Al1 Ga2 Zr1 in P4/mmm
functional: r²SCAN
theoretical band gap: 0.00 eV

B1 rubidium hydride
functional: HSE06
theoretical band gap: 3.90 eV
measured: band gap = 4.91 eV (powder, optical transmission)